Simulation summary

crystal; symmetry; case; method; remark; result; expt.
LiAgS; Cmme; -; r²SCAN-L; -; ΔH_f -0.8 eV per atom; -
orthorhombic Na2PbCl4; Cmmm, orthorhombic; -; PBEsol; -; average volume per atom 27 Å³ per atom; -
CaZnTe2; P-31m; -; HSE06; -; average volume per atom 29 Å³ per atom; -
orthorhombic tungsten diphosphide; -; -1% isotropic strain within the (001) plane; r²SCAN; -; "lattice constant a 3.150 Å; lattice parameter b 11.06 Å; c-axis length 5.024 Å; density 9.326 g/cm3; mean NN distance 2.259 Å; shortest bond length from P to its first coordination sphere 2.154 Å"; "WP2 (beta, orthorhombic, Cmc21): a = 3.165, c = 4.973 Å (Cmc21 setting, on the paper's own axes); unstrained WP2 (MoP2 type, Cmc21): density 9.17 g/cm³"
rhombohedral Mg2ScWS6; R3, rhombohedral; -; PBEsol; -; average volume per atom 19 Å³ per atom; -
triclinic Ag2HgGeS2TeSe; P1, triclinic; -; r²SCAN; doubtful: the gap is so narrow that the bands may be inverted; conduction-band effective mass 0.07 m_e; -
orthorhombic MnCrB2; Amm2, orthorhombic; constrained to the WCrB2 lattice; r²SCAN; without LO-TO splitting; top zone-centre optical mode 707 cm⁻¹; -
cubic CoW; Pm-3m, cubic; -; HLE17; "not the ground state; doubtful"; mean Fermi velocity ⟨v_F⟩ 5.100 10⁵ m/s; -